Simulation summary

compound & space group & case & theory & remark & highest Γ-point phonon frequency [cm⁻¹] & experiment \\
\hline
hexagonal Cu$_3$N & P6$_3$22, no. 182 & - & PET-OMat-S (machine-learned potential) & without LO-TO splitting & 517 & Cu3N (cubic anti-ReO3, Pm-3m): highest zone-centre phonon = 629.1 cm⁻¹ (film, FTIR reflectivity and transmissivity) \\
tetragonal BaAg$_2$Si$_2$ & I4/mmm, no. 139 & - & PBEsol & without LO-TO splitting & 348 & - \\
monoclinic ordered Si$_{0.5}$Ge$_{0.125}$Sn$_{0.375}$ & P2, no. 3 & under uniaxial strain of +2.4% in the [001] direction & r2SCAN & without LO-TO splitting & 414 & - \\
rhombohedral CdAlSbS & R3m, no. 160 & - & LDA & without LO-TO splitting & 410 & - \\